DFT results

Within PET-OMAD-S+D3(BJ) (machine-learned potential), Sb4Se3 (space group R-3m) is found to have a shear modulus (Hill average) of 19.17 GPa, a Young's modulus (Hill average) of 50.82 GPa, an elastic constant C11 of 74.75 GPa, an elastic constant C12 of 29.42 GPa, an elastic constant C13 of 43.09 GPa and an elastic constant C33 of 56.91 GPa.
Within r2SCAN+rVV10, rhombohedral BiFeO3 (space group R3c) is found to have a largest spin moment on one atom of 3.956 μB. Experiment gives it an ordered moment of 3.7 μB (perovskite, for Fe, neutron diffraction).
Within GW (G0W0@PBEsol), SrCu6F8 (space group R-3) (biaxial ε∥ = +1.5%, (0001) plane) is found to have a calculated band gap of 1.37 eV.
V6CrGe (space group Pm-3) (+2.4% uniaxial strain parallel to [001]) was studied in DFT (r2SCAN), where its density of states within about 0.2 eV of the Fermi level equals 0.817 states/eV per atom, its energy relative to the unstrained cell equals 6.191 meV/atom and its uniaxial stress, positive in tension equals 6.302 GPa.
Within WC, MgTe2O5 (space group C2/c) is found to have a calculated band gap of 2.44 eV.
MnCo2In (space group Fm-3m) was studied in DFT (r2SCAN), where its density equals 8.819 g/cm³, its mean distance to the nearest neighbour equals 2.601 Å, its lattice constant a equals 6.006 Å and its mean distance from the In site to its 8 nearest neighbours equals 2.601 Å.
TeAsBr (space group P3m1) was studied in RPA@r2SCAN, where its energy of formation equals -0.28 eV per atom.
Cs2HfBr5I (space group I4mm) (biaxial ε∥ = -1%, (110) plane) was studied in HLE17, where its hole mass (harmonic mean over directions) equals 1.386 m_e.
Within DFT (LDA), Ti3Co3GeSi2 (space group P-6) (remark: doubtful: it includes the strain energy of another functional's geometry) is found to have an energy of formation of -0.82 eV per atom.
In2Ga2P3As (space group Pm) (-0.75% biaxial strain in the (001) plane) was studied in SevenNet-l3i5 (machine-learned potential), where its volume equals 24.0 Å³ per atom.
V2PdCu (space group P4/mmm) was studied in DFT (r2SCAN), where its bulk modulus equals 200 GPa.
In2Sc3Ga2N7 (space group I4mm) was studied in hybrid DFT (HSE06), where its calculated band gap equals 1.31 eV.
Within DFT (r2SCAN), SnPtTe4 (space group Imma) is found to have an energy of formation of -0.27 eV per atom.
Within DFT (r2SCAN), TiWMoCo (space group Imm2) is found to have a bulk modulus of 216 GPa.
Within PET-OMat-S (machine-learned potential), Ti3Pd5 (space group P4/mmm) (+2.4% uniaxial strain along [100], other dimensions held) is found to have an energy relative to the unstrained cell of 4.860 meV/atom and a uniaxial stress, positive in tension of 4.083 GPa.
Within DFT-PBEsol, HfZrPd6 (space group P4/mmm) is found to have a calculated band gap of 0.00 eV.
ordered Sc0.6In0.2Al0.2N (space group R3m) (under biaxial strain of +1.5% in the (10-10) plane, other dimensions fixed) was studied in DFT (r2SCAN), where its hole mass (harmonic mean over directions) equals 0.584 m_e, its energy relative to the unstrained cell equals 7.489 meV/atom and its mean in-plane stress, positive in tension equals 7.414 GPa.
Within hybrid DFT (HSE06), Cu3N (space group Pm-3m) is found to have a volume of 13.9 Å³ per atom. Experimentally, it has a volume of 13.87 Å³/atom (diffraction).
Sr5N2Se2 (space group C2/m) was studied in MACE-MPA-0 (machine-learned potential), where its volume equals 27.2 Å³ per atom.
ordered Si0.5Ge0.125Sn0.375 (space group P3m1) (biaxial ε∥ = +1.6%, (0001) plane) was studied in GFN1-xTB (tight binding), where its volume equals 26.6 Å³ per atom.
SrNiF6 (space group R-3) was studied in PET-OMAD-S (machine-learned potential), where its elastic constant C11 equals 32.42 GPa, its elastic constant C12 equals 8.77 GPa, its elastic constant C13 equals 13.36 GPa, its elastic constant C33 equals 39.76 GPa and its elastic constant C44 equals 12.45 GPa.
Within HSE06+D3(BJ), WSBr4 (space group P-1) is found to have a mean electron mass of 3.70 electron masses.
Within MACE-MPA-0 (machine-learned potential), MoFeCoGe (space group F-43m) is found to have an energy of formation of 0.04 eV per atom.
Within PET-OMat-S (machine-learned potential), CuHf (space group Pm-3m) is found to have a volume of 16.9 Å³ per atom.
CsRbCdFeH6 (space group P3m1) was studied in DFT (r2SCAN), where its bulk modulus equals 24 GPa.
Li5AgO4 (space group C2/m) was studied in PBEsol+D3, where its volume equals 10.1 Å³ per atom.
Within SevenNet-0 (machine-learned potential), Ta2Co2AlP (space group I-42d) is found to have an energy of formation of -0.45 eV per atom.
SrMg4Ge3 (space group P4/mmm) was studied in DFT-PBEsol, where its lowest optical phonon at the zone centre (negative if imaginary) equals 60.97 cm⁻¹.
Within hybrid DFT (HSE06), HfSiGe2O8 (space group P-1) (P-1 configuration, 67% heteroatomic pairs) is found to have a density of 6.904 g/cm³ and a mean distance to the nearest neighbour of 1.841 Å.
Within WC, anti-CdI2-type Ti2O (space group P-3m1) is found to have an energy of formation of -1.90 eV per atom.
Within DFT-PBEsol, VHfS4 (space group I-4) (ferromagnetic (101) sheets with alternating magnetization) is found to have a density of 4.095 g/cm³ and a mean distance to the nearest neighbour of 2.226 Å.
Within hybrid DFT (HSE06), Rb2SrSn2S4 (space group C2/m) (biaxial ε∥ = -1%, (001) plane) is found to have a volume of 30.5 Å³ per atom.